Relaxed structures from a DFT study of interstitial Pd in CdSe (P63mc)

They can include metastable forms and reference structures, such as a clean host or a free molecule. Learned potentials proposed many of the starting structures, and made any amorphous part.

A periodic cell (Cd24PdSe24, charge +1, net moment 1 μB), relaxed in DD-RSH-CAM with forces of up to 0.12 eV/Å left:
49
Lattice="8.6326 0 -7.0431 -4.3163 7.476 -7.0431 4.3163 7.476 7.0431" pbc="T T T"
Pd 4.346 7.509 -11.553
Se 4.306 4.967 -7.89
Se 2.145 8.721 -7.891
Se 6.485 8.724 -7.914
Cd 6.471 6.227 -7.07
Cd 4.32 9.969 -7.077
Cd 2.154 6.226 -7.04
Se 6.476 13.692 -4.457
Se 4.285 2.534 -4.431
Se 8.629 2.541 -4.431
Se -2.125 6.205 -4.44
Se 2.13 6.245 -4.404
Se 6.448 6.243 -4.43
Se 8.654 9.92 -4.438
Se 0.07 10.011 -4.44
Se 4.345 9.981 -4.433
Cd 0.068 4.902 -3.491
Cd 4.295 5.017 -3.532
Cd 8.606 5.096 -3.506
Cd 2.2 8.734 -3.541
Cd 6.483 8.722 -3.543
Cd -2 8.804 -3.476
Cd 4.251 12.417 -3.483
Cd 6.324 1.277 -3.446
Cd 8.61 12.313 -3.446
Se 2.15 1.243 -0.911
Se -0.009 4.984 -0.882
Se 4.307 4.985 -0.899
Se 8.618 4.977 -0.895
Se 2.158 8.72 -0.906
Se 6.472 8.714 -0.907
Se 10.787 8.713 -0.913
Se 0.004 12.457 -0.921
Se 4.327 12.455 -0.878
Cd -0.009 2.483 -0.062
Cd 10.79 6.218 -0.086
Cd 2.154 13.702 -0.069
Cd 4.285 2.501 -0.034
Cd 2.156 6.235 -0.04
Cd 6.461 6.227 -0.038
Cd 8.629 9.93 -0.027
Cd 0.019 9.978 -0.035
Cd 4.317 9.951 -0.042
Se 2.16 6.206 2.606
Se 6.508 6.248 2.607
Se 4.314 9.946 2.602
Cd 4.344 5.021 3.481
Cd 2.179 8.687 3.489
Cd 6.472 8.728 3.487

A periodic cell (Cd24PdSe24), relaxed in DD-RSH-CAM:
49
Lattice="8.6326 0 -7.0431 -4.3163 7.476 -7.0431 4.3163 7.476 7.0431" pbc="T T T"
Pd 4.384 7.537 -11.744
Cd 4.337 4.986 -10.549
Se 4.307 4.972 -7.915
Se 2.141 8.714 -7.923
Se 6.485 8.717 -7.898
Cd 2.134 6.211 -7.079
Cd 6.481 6.211 -7.076
Cd 4.303 9.962 -7.086
Cd 8.631 2.425 -7.002
Cd 6.5 13.714 -7.041
Se 4.315 2.49 -4.423
Se 8.633 2.62 -4.378
Se -2.049 6.171 -4.406
Se 2.187 6.225 -4.427
Se 6.47 6.257 -4.425
Se 0.003 9.971 -4.427
Se 4.3 9.962 -4.433
Se 8.64 9.983 -4.409
Se 6.408 13.662 -4.409
Cd 2.151 8.714 -3.553
Cd 6.47 8.747 -3.559
Cd 6.462 1.263 -3.519
Cd 0.12 4.914 -3.486
Cd 4.34 4.977 -3.548
Cd 8.646 5.135 -3.486
Cd -2.116 8.739 -3.484
Cd 4.239 12.418 -3.507
Se 2.15 1.238 -0.919
Se -0.003 4.935 -0.87
Se 4.308 4.974 -0.904
Se 8.638 4.992 -0.872
Se 2.147 8.71 -0.908
Se 6.468 8.72 -0.913
Se 10.785 8.715 -0.908
Se -0.01 12.448 -0.919
Se 4.279 12.461 -0.885
Cd 4.309 9.963 -0.05
Cd 4.295 2.484 -0.026
Cd 2.142 6.218 -0.042
Cd 6.463 6.227 -0.041
Cd 8.63 9.948 -0.023
Cd 0.014 9.974 -0.003
Cd 2.107 13.72 0.008
Se 6.46 6.224 2.602
Se 2.176 6.267 2.604
Se 4.336 9.951 2.595
Cd 4.307 4.984 3.482
Cd 6.48 8.704 3.484
Cd 2.173 8.75 3.495

A periodic cell (Cd24PdSe24, charge +2), relaxed in DD-RSH-CAM:
49
Lattice="8.6326 0 -7.0431 -4.3163 7.476 -7.0431 4.3163 7.476 7.0431" pbc="T T T"
Pd 4.374 7.513 -11.434
Se 6.492 8.725 -7.895
Se 4.315 4.966 -7.838
Se 2.15 8.728 -7.84
Cd 2.166 6.233 -7.005
Cd 6.481 6.237 -7.039
Cd 4.337 9.963 -7.046
Se 6.58 13.755 -4.452
Se 4.268 2.549 -4.404
Se 8.602 2.478 -4.417
Se -2.192 6.212 -4.44
Se 6.43 6.227 -4.405
Se 2.092 6.272 -4.376
Se 8.651 9.896 -4.418
Se 0.094 10.022 -4.414
Se 4.375 9.997 -4.407
Cd 2.139 1.269 -3.516
Cd 4.262 5.036 -3.498
Cd 8.581 5.101 -3.454
Cd 2.223 8.749 -3.494
Cd 6.483 8.698 -3.499
Cd 6.253 1.3 -3.366
Cd 0.071 4.882 -3.442
Cd -1.953 8.831 -3.443
Cd 8.59 12.233 -3.363
Cd 4.238 12.408 -3.431
Se 2.162 1.257 -0.876
Se 4.312 4.994 -0.87
Se 2.169 8.721 -0.868
Se 6.474 8.712 -0.87
Se 10.782 8.719 -0.885
Se 0.015 12.447 -0.886
Se -0.002 4.992 -0.841
Se 8.623 4.974 -0.847
Se 4.345 12.459 -0.838
Cd -0.012 2.488 -0.081
Cd 10.801 6.22 -0.112
Cd 2.162 13.711 -0.099
Cd 4.292 2.519 -0.01
Cd 2.17 6.24 -0.001
Cd 6.459 6.231 -0.006
Cd 4.324 9.946 -0.005
Cd 8.626 9.925 0.002
Cd 0.026 9.968 -0.015
Se 2.158 6.156 2.645
Se 6.537 6.265 2.642
Se 4.287 9.94 2.637
Cd 4.367 5.028 3.524
Cd 2.169 8.649 3.521

A periodic cell (Cd24PdSe24, charge +2, net moment 2 μB), relaxed in DD-RSH-CAM with forces of up to 0.15 eV/Å left:
49
Lattice="8.6326 0 -7.0431 -4.3163 7.476 -7.0431 4.3163 7.476 7.0431" pbc="T T T"
Pd 4.347 7.493 -11.446
Se 6.489 8.725 -7.879
Se 4.309 4.966 -7.844
Se 2.152 8.725 -7.845
Cd 2.163 6.232 -7.003
Cd 6.473 6.232 -7.039
Cd 4.33 9.966 -7.045
Se 4.262 2.545 -4.403
Se 8.633 2.458 -4.434
Se -2.183 6.248 -4.437
Se 6.451 6.205 -4.402
Se 2.116 6.27 -4.375
Se 8.645 9.895 -4.419
Se 0.102 10.023 -4.418
Se 4.376 9.982 -4.407
Se 6.525 13.729 -4.442
Cd 2.129 1.273 -3.511
Cd 4.27 5.032 -3.496
Cd 2.227 8.747 -3.494
Cd 6.483 8.687 -3.498
Cd 6.264 1.321 -3.371
Cd 0.095 4.907 -3.436
Cd 8.612 5.103 -3.447
Cd -1.938 8.843 -3.413
Cd 8.608 12.235 -3.371
Cd 4.203 12.388 -3.43
Se 2.162 1.255 -0.87
Se 4.311 4.995 -0.871
Se 2.169 8.719 -0.869
Se 6.473 8.712 -0.872
Se 10.777 8.717 -0.888
Se 0.015 12.446 -0.89
Se -0.009 4.997 -0.839
Se 8.615 4.975 -0.847
Se 4.347 12.45 -0.838
Cd -0.014 2.488 -0.091
Cd 10.797 6.216 -0.116
Cd 2.169 13.704 -0.099
Cd 4.296 2.521 -0.011
Cd 2.169 6.24 -0.003
Cd 6.455 6.233 -0.003
Cd 4.322 9.943 -0.005
Cd 8.623 9.925 0.002
Cd 0.03 9.969 -0.016
Se 2.165 6.175 2.639
Se 6.522 6.272 2.64
Se 4.28 9.968 2.64
Cd 4.365 5.029 3.519
Cd 2.168 8.656 3.519
